{"formula": "NaGdMnTiO6", "sg": "Pc", "xc": "HSE06, on the structure from r2SCAN", "electronic permittivity in HSE06": 5.83}
{"formula": "Mn17Fe12", "sg": "I-43m", "case": "double counting: fixed, bands: r2scan, kelvin: 600", "xc": "r2SCAN+DMFT at 600 K with a fixed double counting", "resistivity's change with a tenth of the assumed scattering rate [%]": 2, "paramagnet's power factor at 600 K by DMFT [μW/(cm K²)]": 0.2, "paramagnet's electronic thermal conductivity at 600 K by DMFT [W/(m K)]": 11.2}
{"formula": "MgPdAs(105) surface", "sg": "I4/mmm", "xc": "r2SCAN", "work function [eV]": 4.42}
{"formula": "Ag4Mn3O8", "sg": "R-3m", "xc": "r2SCAN+U", "remark": "without scattering by spins", "lattice thermal conductivity along a at 300 K by the Boltzmann equation in r2SCAN+U [W/(m K)]": 11.82, "lattice thermal conductivity along b at 300 K by the Boltzmann equation in r2SCAN+U [W/(m K)]": 11.82, "lattice thermal conductivity along c at 300 K by the Boltzmann equation in r2SCAN+U [W/(m K)]": 15.97, "lattice thermal conductivity in its best direction at 300 K by the Boltzmann equation in r2SCAN+U [W/(m K)]": 15.97, "mean lattice thermal conductivity with one isotope of each element at 300 K by the Boltzmann equation in r2SCAN+U [W/(m K)]": 13.31}
{"formula": "spinel CaCr2O4", "xc": "r2SCAN+U", "largest atomic moment [μB]": 2.50, "magnetisation [T]": 0.85, "lead of parallel spins over the best other order [meV per magnetic atom]": 2, "observed": "CaCr2O4 (Pnma): ordered moment 2.88 μB (for Cr, 1.5 K, neutron powder diffraction)"}
{"formula": "Ta2MoN3", "sg": "P-62m", "xc": "r2SCAN", "shear modulus [GPa]": 204, "Young's modulus [GPa]": 514}
{"formula": "Li2RhH3", "sg": "Cmmm", "xc": "r2SCAN", "net magnetic moment [μB/atom]": 0.00}
{"formula": "BaNb3O6", "sg": "P-62m", "xc": "r2SCAN", "volume [Å³/atom]": 15.2, "observed": "BaNb3O6 (R3m): volume 13.19 Å³/atom (diffraction)"}